As measured, LiNbO3 (R3c) has a smallest direct gap of 4.12 eV (optical absorption). GW (G₀W₀@PBE) gives LiNbO₃ in #99 a calculated smallest direct gap of 4.209 eV. PET-MAD-S 1.6 (machine-learned potential) predicts that LuYOsAu in F-43m has a Hill shear modulus of 36.85 GPa, a VRH Young's modulus of 99.28 GPa, a C11 of 142.3 GPa, a C12 of 91.10 GPa, a C44 of 47.04 GPa and an isotropic Poisson ratio (VRH) of 0.347. HSE06@PBE gives Mg₃S₂Se in #164 ((112̄0) biaxial strain, ε = -2%) a calculated smallest direct gap of 4.224 eV. DFT-PBE gives ordered Hf₀.₅Zr₀.₅Si₀.₅Ge₀.₅O₄ in #119 (remark: doubtful: it includes the strain energy of another functional's geometry) a ΔHf of -2.83 eV atom⁻¹. PBE+U gives K₂CoGe₂O₆ in #20 a lattice parameter a of 6.542 angstrom, a b of 9.996 angstrom and a unit-cell parameter c of 10.95 angstrom. hybrid DFT (HSE06) predicts that NaH in Fm-3m has a calculated smallest direct gap of 5.778 eV. DFT-PBE gives HfPd2 in I4/mmm (+2.4% biaxial strain in the (001) plane, other dimensions held) (remark: without LO-TO splitting) an ω_max(Γ) of 175 cm^-1. DFT-PBEsol gives MgZn₅O₆ in #8 a lattice parameter a of 11.82 angstrom, a b of 3.249 angstrom, a unit-cell parameter c of 7.653 angstrom, a mass density of 5.219 g/cc, a ⟨dNN⟩ of 1.970 angstrom and a β angle of the conventional unit cell of 104.6 deg. DFT-PBE gives SnPbSi₆ in #160 (using the SnGeSi₆ cell parameters) a C44 of 34.80 GPa, an isotropic Poisson ratio (VRH) of 0.295, a longitudinal wave velocity of the polycrystalline aggregate of 5.473 km s⁻¹, a transverse elastic wave velocity in the polycrystal of 2.953 km s⁻¹ and an elastic Debye temperature θD of 347.4 K. DFT (LDA) gives zinc-blende Sn₀.₅Ge₀.₅ (remark: doubtful: it includes the strain energy of another functional's geometry) an E − EWZ of -14.68 meV/atom. PET-OMat-S (machine-learned potential) predicts that Sc₇YN₈ in #12 has a Hill shear modulus of 143.1 GPa and a VRH Young's modulus of 341.6 GPa. DFT (LDA) gives KSc3VP4 in P-43m (+2.4% biaxial strain in the (001) plane, other dimensions held) a density of states within about 0.2 eV of the Fermi energy of 1.174 states/eV per atom, a strain energy of 9.425 meV/atom and a mean in-plane stress σ∥ (positive = tensile) of 2.403 GPa.